Computed values

When TaSe2 (P63/mmc) is measured, the volume is 21.58 Å³/atom (diffraction). PBE+D3(BJ) predicts that hexagonal tantalum selenide TaSe2 (space group P63/mmc) has a cell volume per atom of 20.8 Å³ per atom.

PET-OMat-S+D3(BJ) (machine-learned potential) gives hexagonal GaInSSe (space group P-6m2) a cell volume per atom of 25.3 Å³ per atom.

GGA-PBE gives rhombohedral ordered Ge0.6Si0.4 (space group R3m) a cell volume per atom of 22.3 Å³ per atom.

GGA-PBEsol gives monoclinic hafnium niobium molybdenum nitride HfNb2MoN4 (space group P2/m) a cell volume per atom of 10.6 Å³ per atom.

Experimentally, NiCO3 (R-3c) has a volume of 8.98 Å³/atom (diffraction). PET-OMat-S (machine-learned potential) gives NiCO3 (space group R-3c) a cell volume per atom of 9.3 Å³ per atom.

GGA-PBEsol gives Cd2SeTe (space group R-3m) a cell volume per atom of 24.7 Å³ per atom.

GGA-PBEsol predicts that orthorhombic Al2GaAsSb2 (space group Imm2) (at 3 GPa) has a cell volume per atom of 25.7 Å³ per atom.

rSCAN gives trigonal tantalum niobium phosphide Ta2NbP3 (space group P-3m1) a cell volume per atom of 16.2 Å³ per atom.

r2SCAN meta-GGA predicts that cubic zinc cadmium scandium oxide ZnCdSc4O8 (space group F-43m) has a cell volume per atom of 12.6 Å³ per atom.

In the lab, HfO2 (Fm-3m) shows a volume of 11.15 Å³/atom (diffraction). AM05+SOC gives c-HfO2 a cell volume per atom of 10.5 Å³ per atom.

rev-vdW-DF2 predicts that orthorhombic lutetium germanide LuGe2 (space group Cmmm) (-1% biaxial strain in the (100) plane) (remark: doubtful: the cell isn't fully relaxed) has a cell volume per atom of 20.0 Å³ per atom.

CHGNet 0.3.0 (machine-learned potential) predicts that tetragonal ZnSnPF (space group P4/mmm) has a cell volume per atom of 19.1 Å³ per atom.

SevenNet-0+D3(BJ) (machine-learned potential) predicts that trigonal ordered Cd0.5Zn0.5O (space group P3m1) (+4.5% biaxial strain in the (0001) plane) has a cell volume per atom of 14.8 Å³ per atom.

PET-OMat-S (machine-learned potential) predicts that orthorhombic niobium titanium silicide NbTi3Si4 (space group Pmmm) (-1.2% biaxial strain in the (001) plane) has a cell volume per atom of 14.9 Å³ per atom.

r2SCAN meta-GGA gives trigonal SnSi2CGe2 (space group P3m1) (-2% biaxial strain in the (0001) plane) a cell volume per atom of 18.8 Å³ per atom.

GGA-PBEsol gives orthorhombic titanium silicide TiSi (space group Cmmm) (-3.6% uniaxial strain along [001]) a cell volume per atom of 14.0 Å³ per atom.

Measurements on AlN (P63mc) find a volume of 10.43 Å³/atom (diffraction). MACE-MPA-0 (machine-learned potential) predicts that AlN (space group Fm-3m) has a cell volume per atom of 8.3 Å³ per atom.

In the lab, unstrained InN (P63mc) shows a volume of 15.39 Å³/atom (diffraction). GFN1-xTB (tight binding) predicts that wurtzite InN (space group P63mc) (+1.5% biaxial strain in the (0001) plane) has a cell volume per atom of 17.7 Å³ per atom.

PBE+D3(BJ) gives hexagonal B2NP (space group P-6m2) a cell volume per atom of 13.1 Å³ per atom.

DFT-LDA gives CrMoN2 (space group Cc) (remark: doubtful) a cell volume per atom of 8.8 Å³ per atom.

GGA-PBE gives L11 PtCu (space group R-3m) (+1% biaxial strain in the (0001) plane) a cell volume per atom of 14.2 Å³ per atom.

PBE+D4 gives orthorhombic MgSiN2 (space group Pna21) (remark: doubtful: the cell isn't fully relaxed) a cell volume per atom of 10.7 Å³ per atom.

GFN1-xTB (tight binding) gives Ge5Si9 (space group R3m) (+1.5% uniaxial strain along [0001]) a cell volume per atom of 22.9 Å³ per atom.

SevenNet-0 (machine-learned potential) gives Ge11C (space group P3m1) a cell volume per atom of 21.4 Å³ per atom.

r2SCAN meta-GGA predicts that monoclinic intermetallic Ru5Rh (space group C2/m) (+2.4% biaxial strain in the (001) plane) has a cell volume per atom of 14.1 Å³ per atom.

MACE-MPA-0 (machine-learned potential) predicts that tetragonal lead vanadium oxide Pb3V2O7 (space group I4/mmm) has a cell volume per atom of 13.6 Å³ per atom.

As measured, Pt3Fe (Pm-3m) has a volume of 14.42 Å³/atom (diffraction). GGA-PBE predicts that L12 Pt3Fe (space group Pm-3m) (remark: not the ground state) has a cell volume per atom of 15.0 Å³ per atom.

PW91 predicts that orthorhombic Ga3PAs2 (space group Imm2) has a cell volume per atom of 23.0 Å³ per atom.

SevenNet-l3i5 (machine-learned potential) gives tetragonal ordered Hf0.5Zr0.5O2 (space group P-4m2) a cell volume per atom of 11.5 Å³ per atom.

GGA-PBEsol predicts that La2TiGaO6 (space group P4/mmm) (at 15 GPa) has a cell volume per atom of 11.0 Å³ per atom.

rev-vdW-DF2 predicts that tetragonal CuBa2O2Te (space group P4/mmm) has a cell volume per atom of 22.7 Å³ per atom.

As measured, TiMgO3 (R-3) has a volume of 10.26 Å³/atom (diffraction). r2SCAN meta-GGA gives ilmenite-type TiMgO3 a cell volume per atom of 10.2 Å³ per atom.